First-principles data

Crystal; Space group; System; Theory; Remark; Result; observed
NbS; P-6m2; -1% biaxial strain in the (10-10) plane; r2SCAN; -; "c lattice constant 3.280 Å; density ρ 6.719 g cm⁻³; mean NN distance 2.510 Å; minimum distance from Nb to its nearest neighbors 2.510 Å; maximum distance from Nb to its first-shell neighbors 2.518 Å; ε_⊥ (normal to the (101̄0) plane) 0.806 %"; unstrained NbS (WC type, P-6m2): a = 3.32, c = 3.23 Å (S-poor, in equilibrium with Nb, X-ray powder diffraction)
Rb₂TeO₂F₄; No. 87; ε_[100] = -0.75%, uniaxial; HSE06; -; "c lattice constant 10.02 Å; density ρ 3.754 g cm⁻³; mean NN distance 2.124 Å; minimum distance from Te to its nearest neighbors 1.801 Å; maximum distance from Te to its first-shell neighbors 1.935 Å; mean strain normal to the load axis 0.225 %"; -
ordered Ta₀.₂₅Nb₀.₇₅Ni₂; No. 156; biaxial ε_∥ = -0.5%, (101̄0) plane; r2SCAN; -; "c lattice constant 7.705 Å; density ρ 10.21 g cm⁻³; mean NN distance 2.475 Å; minimum distance from Ta to its nearest neighbors 2.726 Å; maximum distance from Ta to its first-shell neighbors 2.989 Å; ε_⊥ (normal to the (101̄0) plane) 0.443 %"; -
Mg3SnSe2Te2; R3m; +1.2% biaxial strain in the (11-20) plane; r2SCAN; -; "c lattice constant 41.32 Å; density ρ 4.940 g cm⁻³; mean NN distance 2.873 Å; minimum distance from Te to its nearest neighbors 2.918 Å; maximum distance from Te to its first-shell neighbors 3.129 Å; ε_⊥ (normal to the (112̄0) plane) -0.871 %"; -
NiTeO; No. 129; -; PBEsol; doubtful; c lattice constant 7.483 Å; -
VO (vanadium(II) oxide); No. 166; C2/m symmetry prior to optimization; r2SCAN; doubtful; c lattice constant 8.621 Å; -
RuTa₈; No. 139; biaxial ε_∥ = -1.5%, (100) plane; r2SCAN; -; "c lattice constant 3.199 Å; density ρ 16.56 g cm⁻³; mean NN distance 2.797 Å; minimum distance from Ta to its nearest neighbors 2.779 Å; maximum distance from Ta to its first-shell neighbors 3.380 Å; ε_⊥ (normal to the (100) plane) 1.694 %"; -
MnC₁₈N₅H₁₆O₄; No. 2; ε_[001] = +4.5%, uniaxial; r2SCAN+rVV10; -; "c lattice constant 12.28 Å; density ρ 1.644 g cm⁻³; mean NN distance 1.176 Å; minimum distance from O to its nearest neighbors 1.310 Å; maximum distance from O to its first-shell neighbors 1.462 Å"; -
PoSe₂; No. 166; ε_[11̄00] = +3%, uniaxial; r2SCAN+rVV10; -; "c lattice constant 36.87 Å; density ρ 6.811 g cm⁻³; mean NN distance 2.890 Å; minimum distance from Se to its nearest neighbors 2.890 Å; maximum distance from Se to its first-shell neighbors 2.906 Å; mean strain normal to the load axis -0.925 %"; -
CoSn₂ (cobalt distannide); No. 140; biaxial ε_∥ = +1.6%, (100) plane; r2SCAN; -; "c lattice constant 5.519 Å; density ρ 8.879 g cm⁻³; mean NN distance 2.716 Å; minimum distance from Co to its nearest neighbors 2.716 Å; maximum distance from Co to its first-shell neighbors 2.759 Å; ε_⊥ (normal to the (100) plane) -0.836 %"; unstrained CoSn2 (I4/mcm): a = 6.364, c = 5.452 Å (single crystal, 300 K, synchrotron single-crystal X-ray diffraction)
AlMn₃Cr₂; No. 123; biaxial ε_∥ = +0.75%, (100) plane; r2SCAN; -; "c lattice constant 8.588 Å; density ρ 7.239 g cm⁻³; mean NN distance 2.402 Å; minimum distance from Mn to its nearest neighbors 2.352 Å; maximum distance from Mn to its first-shell neighbors 2.828 Å; ε_⊥ (normal to the (100) plane) -0.443 %"; -
HgB₂GeO₆; No. 148; biaxial ε_∥ = -0.75%, (112̄0) plane; r2SCAN; -; "c lattice constant 15.42 Å; density ρ 6.491 g cm⁻³; mean NN distance 1.525 Å; minimum distance from O to its nearest neighbors 1.374 Å; maximum distance from O to its first-shell neighbors 1.377 Å; ε_⊥ (normal to the (112̄0) plane) 0.561 %"; -
N (elemental nitrogen); No. 167; -; HSE06+D3; doubtful: two programs disagree under rev-vdW-DF2; c lattice constant 13.02 Å; -
luzonite (Cu₃AsS₄); -; biaxial ε_∥ = -1.2%, (100) plane; r2SCAN; -; "c lattice constant 10.35 Å; density ρ 4.561 g cm⁻³; mean NN distance 2.258 Å; minimum distance from S to its nearest neighbors 2.249 Å; maximum distance from S to its first-shell neighbors 2.294 Å; ε_⊥ (normal to the (100) plane) 1.441 %"; unstrained Cu3AsS4 (luzonite, I-42m): a = 5.289, c = 10.44 Å, density = 4.4 g/cm³ (specific gravity of mineral)
Cu₄MgP₂; No. 166; ε_[112̄0] = -2%, uniaxial; r2SCAN; -; "c lattice constant 21.10 Å; density ρ 5.930 g cm⁻³; mean NN distance 2.382 Å; minimum distance from Mg to its nearest neighbors 2.811 Å; maximum distance from Mg to its first-shell neighbors 3.046 Å; mean strain normal to the load axis 0.968 %"; -
SnSe₂ (stannic selenide); No. 166; -; r2SCAN+D3(BJ); doubtful; c lattice constant 18.99 Å; -
rutile tungsten(IV) oxide; -; biaxial ε_∥ = +0.5%, (100) plane; r2SCAN; -; "c lattice constant 2.699 Å; density ρ 10.72 g cm⁻³; mean NN distance 1.971 Å; minimum distance from W to its nearest neighbors 1.971 Å; maximum distance from W to its first-shell neighbors 2.054 Å; ε_⊥ (normal to the (100) plane) -0.569 %"; unstrained WO2 (MoO2 type, monoclinic, P21/c): density = 10.82 g/cm³ (X-ray)
scheelite-type LuVO4; I41/a; +2.4% uniaxial strain along [100]; r2SCAN; -; "c lattice constant 10.94 Å; density ρ 6.995 g cm⁻³; mean NN distance 1.828 Å; minimum distance from O to its nearest neighbors 1.725 Å; maximum distance from O to its first-shell neighbors 1.739 Å; mean strain normal to the load axis -0.821 %"; unstrained LuVO4 (zircon type, I41/amd): density = 6.23 g/cm³
ZnBaSi; No. 194; biaxial ε_∥ = +2.4%, (101̄0) plane; r2SCAN; -; "c lattice constant 10.07 Å; density ρ 4.586 g cm⁻³; mean NN distance 2.837 Å; minimum distance from Si to its nearest neighbors 2.491 Å; maximum distance from Si to its first-shell neighbors 2.546 Å; ε_⊥ (normal to the (101̄0) plane) -1.171 %"; unstrained ZnBaSi (P63/mmc): a = 4.387, c = 9.683 Å (diffraction)
Co₄TiZrSc₂; No. 123; biaxial ε_∥ = +1.2%, (100) plane; r2SCAN; doubtful; "c lattice constant 6.327 Å; density ρ 6.258 g cm⁻³; mean NN distance 2.680 Å; minimum distance from Ti to its nearest neighbors 2.659 Å; maximum distance from Ti to its first-shell neighbors 2.700 Å; ε_⊥ (normal to the (100) plane) -0.774 %"; -
chalcopyrite magnesium germanium diarsenide; -; biaxial ε_∥ = +2.4%, (100) plane; HSE06; -; "c lattice constant 11.37 Å; density ρ 4.069 g cm⁻³; mean NN distance 2.496 Å; minimum distance from Mg to its nearest neighbors 2.629 Å; maximum distance from Mg to its first-shell neighbors 2.636 Å; ε_⊥ (normal to the (100) plane) -2.444 %"; -
Hf3ZrSb2As2; P-3m1; +3% biaxial strain in the (10-10) plane; r2SCAN; -; "c lattice constant 27.17 Å; density ρ 9.415 g cm⁻³; mean NN distance 2.732 Å; minimum distance from Sb to its nearest neighbors 2.944 Å; maximum distance from Sb to its first-shell neighbors 3.014 Å; ε_⊥ (normal to the (101̄0) plane) -2.736 %"; -
NiFe₆Ge; No. 123; -; PBEsol; doubtful; c lattice constant 6.344 Å; -
ordered Hg₀.₄Cd₀.₆Te; No. 160; biaxial ε_∥ = +2%, (112̄0) plane; HSE06; -; "c lattice constant 57.93 Å; density ρ 6.318 g cm⁻³; mean NN distance 2.856 Å; minimum distance from Cd to its nearest neighbors 2.854 Å; maximum distance from Cd to its first-shell neighbors 2.881 Å; ε_⊥ (normal to the (112̄0) plane) -1.617 %"; -
GaKGeO₄; No. 82; ε_[110] = -1%, uniaxial; r2SCAN; -; "c lattice constant 22.76 Å; density ρ 3.550 g cm⁻³; mean NN distance 1.881 Å; minimum distance from Ge to its nearest neighbors 1.720 Å; maximum distance from Ge to its first-shell neighbors 1.804 Å; mean strain normal to the load axis 0.366 %"; -
NiKO₆I; No. 149; ε_[0001] = +2.4%, uniaxial; HSE06; -; "c lattice constant 6.266 Å; density ρ 4.044 g cm⁻³; mean NN distance 1.967 Å; minimum distance from O to its nearest neighbors 1.863 Å; mean strain normal to the load axis -0.167 %"; -
SeO₂ (selenious anhydride); No. 135; ε_[100] = -1.2%, uniaxial; r2SCAN+D3(BJ); -; "c lattice constant 5.070 Å; density ρ 4.250 g cm⁻³; mean NN distance 1.694 Å; minimum distance from O to its nearest neighbors 1.638 Å; maximum distance from O to its first-shell neighbors 1.808 Å; mean strain normal to the load axis 0.409 %"; unstrained SeO2 (selenolite, P42/mbc): a = 8.35, c = 5.08 Å (299 K, X-ray diffraction), density = 4.162 g/cm³
Co₅V₄Sb₅; No. 82; biaxial ε_∥ = +2%, (100) plane; r2SCAN; -; "c lattice constant 5.863 Å; density ρ 7.666 g cm⁻³; mean NN distance 2.413 Å; minimum distance from V to its nearest neighbors 2.346 Å; maximum distance from V to its first-shell neighbors 2.537 Å; ε_⊥ (normal to the (100) plane) -1.550 %"; -
Mo₂Cu₂O₇; No. 2; -; PBEsol; doubtful; c lattice constant 7.349 Å; -
ordered Ge₀.₅Si₀.₅O₂; No. 113; biaxial ε_∥ = -1.6%, (100) plane; PBEsol; -; "c lattice constant 5.491 Å; density ρ 5.372 g cm⁻³; mean NN distance 1.780 Å; minimum distance from O to its nearest neighbors 1.763 Å; maximum distance from O to its first-shell neighbors 1.892 Å; ε_⊥ (normal to the (100) plane) 1.683 %"; -
MgTcF6; R-3; at 20 GPa; r2SCAN; -; "c lattice constant 13.29 Å; density ρ 5.015 g cm⁻³; mean NN distance 1.890 Å; minimum distance from Tc to its nearest neighbors 1.905 Å; maximum distance from Tc to its first-shell neighbors 1.905 Å"; -
Nb₆Mg₃O₁₁; No. 164; biaxial ε_∥ = +1.5%, (101̄0) plane; HSE06; -; "c lattice constant 7.552 Å; density ρ 5.622 g cm⁻³; mean NN distance 2.050 Å; minimum distance from Mg to its nearest neighbors 2.000 Å; maximum distance from Mg to its first-shell neighbors 2.106 Å; ε_⊥ (normal to the (101̄0) plane) -1.082 %"; unstrained Nb6Mg3O11 (P-3m1): a = 6.042, c = 7.468 Å (diffraction)